Crystal  Space group  Theory  Remark  Result  observed
MnNi$_3$H  Pm$\bar{3}$m, No. 221  r²SCAN  -  largest atomic moment 3.78 μB; magnetisation 1.30 T; size of the spin polarisation at Fermi level 54 %; lead of parallel spins over the best other order 58 meV per magnetic atom  -
PbMn$_2$O$_3$(CO$_3$)  P1, No. 1  r2SCAN+rVV10  -  largest atomic moment 4.17 μB; magnetisation 0.10 T; lead of parallel spins over the best other order -32 meV per magnetic atom  -
CuCd$_2$O$_2$Cl$_2$  I4/mmm, No. 139  r2SCAN+rVV10  -  largest atomic moment 0.52 μB; magnetisation 0.00 T; lead of parallel spins over the best other order -101 meV per magnetic atom  -
ε-FeSi  P2$_1$3, No. 198  r²SCAN  the magnetic order is undecided  largest atomic moment 1.20 μB; size of the spin polarisation at Fermi level 82 %  -
UNS  P4/nmm, No. 129  r²SCAN  -  largest atomic moment 1.02 μB; magnetisation 0.25 T; size of the spin polarisation at Fermi level 100 %; lead of parallel spins over the best other order 5 meV per magnetic atom  -
CaFe11O16  P1  r2SCAN+U  -  largest atomic moment 3.95 μB; magnetisation 0.82 T; lead of parallel spins over the best other order -158 meV per magnetic atom  -
Ac$_2$VReO$_6$  Fm$\bar{3}$m, No. 225  r²SCAN  -  largest atomic moment 1.80 μB; magnetisation 0.00 T  -
VSiO$_3$  R$\bar{3}$, No. 148  r2SCAN+U  -  largest atomic moment 2.13 μB; magnetisation 0.00 T; lead of parallel spins over the best other order -339.7 meV per magnetic atom  -
Mn$_2$ScMoO$_6$  P1, No. 1  r2SCAN+U  -  largest atomic moment 4.12 μB; magnetisation 0.00 T; lead of parallel spins over the best other order -24 meV per magnetic atom  -
Sr$_4$Fe$_2$Al$_2$O$_{11}$  Cmmm, No. 65  r2SCAN+U  -  largest atomic moment 3.10 μB; magnetisation 0.00 T; lead of parallel spins over the best other order -198 meV per magnetic atom  -
CsGdCdTe$_3$  Cmcm, No. 63  GGA-PBE  -  largest atomic moment 6.90 μB; magnetisation 0.00 T; lead of parallel spins over the best other order -4 meV per magnetic atom  -
MnNiSi  F$\bar{4}$3m, No. 216  GGA-PBE  -  largest atomic moment 2.86 μB; magnetisation 0.86 T; size of the spin polarisation at Fermi level 100 %; lead of parallel spins over the best other order 139 meV per magnetic atom  MnNiSi (Pnma): saturation moment per atom = 0.8733 μB (saturation magnetization)